Simulation summary

When cubic MgCu4Sb [F-43m, #216] is calculated with r²SCAN, the formation enthalpy is -0.05 eV per atom.
When orthorhombic palladium(IV) oxide (PdO2) [Pbcn, #60] is calculated with r²SCAN, the formation enthalpy is -0.43 eV per atom.
We ran r²SCAN on a (11-20) slab of 6H-carborundum and found that its γ_surf is 3.09 J m-2. Measurements on SiC (phase not stated) find a mean surface energy of 2.8 J/m² (ceramic).
We ran PBEsol+DMFT at 600 K with J = 0 eV and a fixed double counting, paramagnetic on TiFe2 [I4/mmm] (j: 0.0, double counting: fixed, bands: pbesol, kelvin: 600) and found that its paramagnetic DMFT band gap is 0.0 eV, its m*/m_band (DMFT) is 1.46, its Sommerfeld constant per formula unit calculated within DMFT is 39.4 mJ/(mol K²), its largest screened local moment along one axis from paramagnetic DMFT is 0.30 μB and its largest equal-time local moment along one axis in DMFT is 1.47 μB.
When orthorhombic CaCSbF [Immm, #71] is calculated with r²SCAN, the theoretical band-gap energy is 0.28 eV.
When rhombohedral ordered Sr0.5Ca0.5O [R-3m, #166] (spin-unpolarized) is calculated with r²SCAN, the crystal density is 4.30 g/cm3 and the cohesive energy is 5.46 eV per atom.
We ran r²SCAN+rVV10 on monoclinic BiScSe3 [P21/m, #11] and found that its V/N is 27.8 Å3/atom.
We ran r²SCAN on triclinic phosphoryl nitride (PON) [P1, #1] and found that its electronic contribution to the dielectric constant from r2SCAN is 2.87.
When NaSrTiRuO6 [I-4] is calculated with r²SCAN, the maximum atomic magnetic moment μ_max is 1.42 μB, the spontaneous magnetization is 0.00 T and the magnetic energy difference ΔE = E_other − EFM (lowest-energy other order) is -132.4 meV per magnetic atom.
We ran r²SCAN on Cs14(Te3)(PO4)4 [P1] and found that its V/N is 25.7 Å3/atom.
We ran r²SCANh on monoclinic Ca5P3 [C2/m, #12] and found that its formation enthalpy is -1.28 eV per atom.
We ran r²SCAN+U+rVV10 on monoclinic NiCoSnO5 [P21/c, #14] and found that its magnetic energy difference ΔE = E_other − EFM (lowest-energy other order) is 70 meV per magnetic atom.
When hexagonal WMo4TcC6 [P-62m, #189] is calculated with r²SCAN, the formation enthalpy is -0.14 eV per atom.
We ran r²SCAN+rVV10 on ScTi3Sb4 [P63/mmc] and found that its formation enthalpy is -0.69 eV per atom.
When tetragonal BaLaGe3 [I-42d, #122] is calculated with r²SCAN, the V/N is 29.1 Å3/atom.
When NaCaYTe3 [P3m1] is calculated with r²SCAN, the shear elastic modulus is 18 GPa and the modulus of elasticity is 45 GPa.
We ran r²SCAN+rVV10 on B14Se5 [Cm] and found that its crystal density is 3.70 g/cm3, its energy relative to the most stable decomposition products is 8 meV per atom and its cohesive energy is 5.53 eV per atom.
We ran r²SCAN+U on a (111) slab of orthorhombic Lu3CuO6 [Ibca, #73] and found that its γ_surf is 1.15 J m-2.
We ran r²SCAN+rVV10 on InSb [R-3m] and found that its V/N is 35.0 Å3/atom. In the lab, InSb (F-43m) shows a volume of 33.98 Å³/atom (diffraction).
We ran r²SCAN on the (110) surface of B2 CoAl [Pm-3m] and found that its workfunction is 4.99 eV.
We ran r²SCAN on a (10-10) slab of hexagonal Nb3Mn3BeSi2 [P-62m, #189] and found that its workfunction is 3.93 eV.
We ran r²SCAN on Ni2Pd7Te [C2/m] and found that its V/N is 14.9 Å3/atom.
When Fe2GeO5 [Pbam] is calculated with r²SCAN+U, the K0 is 137 GPa.
We ran derived from the RPA on the spins' coupling (on r²SCAN+U's orbitals) on triclinic CuSe4S2Br2 [P-1, #2] (remark: too small to rank the orders) and found that its EFM − E_AFM for the lowest antiparallel configuration (RPA) is 1 meV per magnetic atom.